First-principles data

With r2SCAN, we obtain for La3Ni2Cu3 [Cmcm] an atomic volume of 21 Å³/atom.

Calculations on C7H7Br [P21] with r²SCAN+rVV10 yield an atomic volume of 10 Å³/atom. In experiments on it, the volume is 11.23 Å³/atom (150 K, diffraction).

Calculations on BaSrGaGe [Amm2] with r2SCAN yield an atomic volume of 32 Å³/atom.

With r2SCAN, we obtain for ScNb2Fe9 [R-3m] an atomic volume of 14 Å³/atom.

With r2SCAN, we obtain for LiTiVO5 [C2/c] an atomic volume of 12 Å³/atom.

Calculations on cotunnite-type barium chloride with r²SCAN+rVV10 yield an atomic volume of 29 Å³/atom. In experiments on it, the volume is 29.24 Å³/atom (diffraction).

Calculations on Au4Al3Sn [Pmm2] with r2SCAN yield an atomic volume of 18 Å³/atom.

With r2SCAN, we obtain for ζ-Fe2N-type ditungsten carbide an atomic volume of 12 Å³/atom.